First-principles data

Q: What does PBE give for cubic Al4As3P (#215)?
A: The E_f is -0.5 eV per atom.

Task: estimate the r²SCAN result for V_N^× in rhombohedral TiHfCN (#160) (supercell size: 28 atoms).
Answer: density of states N(E) averaged over approximately EF ± 0.4 eV 0.270 states/eV per atom

Task: estimate the r²SCAN result for the (110) facet of zinc-blende indium antimonide (#216) (11.5-Å-thick slab).
Answer: average nearest-neighbour interatomic distance 2.827 Å, geometric slab thickness excluding atomic radii 9.827 Å and shortest nearest-neighbor distance 2.808 Å

Q: What does GLLB-SC give for a free-standing 2D crystal of tetragonal germanium monoxide (GeO) (#129) (1L)?
A: The hole effective mass mh* harmonically averaged over directions is 8.599 m_0.

Q: What does r²SCAN give for Pb4SSeTe2 (Pmm2) (remark: doubtful: it includes the strain energy of another functional's geometry)?
A: The E_f is -0.6 eV per atom.

Task: estimate the r²SCAN result for the (010) facet of monoclinic Sc3AlN4 (#12) (4.6-Å-thick slab).
Answer: surface energy per unit area 3.1 J m⁻²

Q: What does PBE give for V_Nb^× in a sheet of niobium disulfide (NbS2) (supercell size: 36 atoms)?
A: The work function φ is 6.1 eV.

Q: What does r²SCAN give for SrHfSb2Te2 (P4mm)?
A: The lattice constant a is 4.251 Å and the unit-cell edge length c is 9.502 Å.

Task: estimate the revPBE result for orthorhombic WMoN2 (#25).
Answer: density of states N(E) averaged over approximately EF ± 0.4 eV 0.536 states/eV per atom

Q: What does HSE06 give for the (11-20) facet of trigonal InGaP2 (#156) (8.0-Å-thick slab)?
A: The VBM depth below vacuum is 5.8 eV.

Task: estimate the vdW-DF-cx result for a neutral O interstitial in MgCdS2 (R-3m) (28-atom cell, from the pure elements).
Answer: defect formation enthalpy ΔHf -1.0 eV

Task: estimate the PBE result for orthorhombic titanium monosilicide (TiSi) (#65).
Answer: E_f -0.5 eV per atom
In experiments on TiSi (Pnma), the formation enthalpy is -159 kJ/mol, or -0.824 eV/atom.

Task: estimate the PBEsol+D3 result for the (100) facet of tetragonal GaAlP2 (#115) (17.5-Å-thick slab) (remark: doubtful: it includes the strain energy of another functional's geometry).
Answer: surface energy per unit area 1.1 J m⁻²

Q: What does r²SCAN give for the (100) facet of orthorhombic SnGeO4 (#31) (9.3-Å-thick slab) (remark: doubtful: it includes the strain energy of another functional's geometry)?
A: The surface energy per unit area is 2.0 J m⁻².

Q: What does PBE0 give for P substituting for Se in β-InSe (P63/mmc) (1 in 16)?
A: The computed width of the largest electronic gap close to EF is 0.736 eV and the computed highest occupied to lowest unoccupied eigenvalue gap is 0.000 eV.
As measured, undoped InSe (P63/mmc) has a band gap of 1.28 eV.

Q: What does PBEsol give for the (100) facet of orthorhombic PtNiSi2 (#31) (5.2-Å-thick slab)?
A: The work function φ is 4.8 eV.

Task: estimate the RPBE result for Mg2WMoO8 (C2) (remark: doubtful).
Answer: conduction-band effective mass 6.27 m_0

Task: estimate the r²SCAN result for monoclinic GaAlS3 (#9).
Answer: volume per atom 22 A^3/atom

Q: What does LDA give for NaLiTa2O6 (Cmmm)?
A: The hole effective mass mh* harmonically averaged over directions is 1.691 m_0, the arithmetic mean of the Voigt and Reuss shear moduli is 114.8 GPa, the isotropic Young's modulus in the Voigt–Reuss–Hill (VRH) scheme is 279.2 GPa and the Γ-point frequency of the computational cell's topmost phonon branch is 919.4 1/cm.

Q: What does r2SCAN+D3(BJ) give for a free-standing 2D crystal of monoclinic germanium phosphide (#12) (1L)?
A: The hole effective mass mh* harmonically averaged over directions is 1.387 m_0.

Task: estimate the AM05 result for Au_Zn in rhombohedral K4ZnAs2 (#166) (substituted fraction x = 1/4).
Answer: total magnetic moment per cell 1 μ_B and maximum site-projected spin moment 0.141 μ_B

Task: estimate the PBE result for P_C in cubic Si4GeC3 (#215) (substituted fraction x = 1/12).
Answer: density of states N(E) averaged over approximately EF ± 0.4 eV 0.051 states/eV per atom

Q: What does r2SCAN+D3(BJ) give for monoclinic TeSe11 (#5)?
A: The mean Te–neighbor distance (2 nearest neighbors) is 2.565 Å and the mean Se–neighbor distance (2 nearest neighbors) is 2.408 Å.

Q: What does WC give for a free-standing 2D crystal of CrSiTeS2 (remark: not the ground state)?
A: The VBM depth below vacuum is 5.5 eV.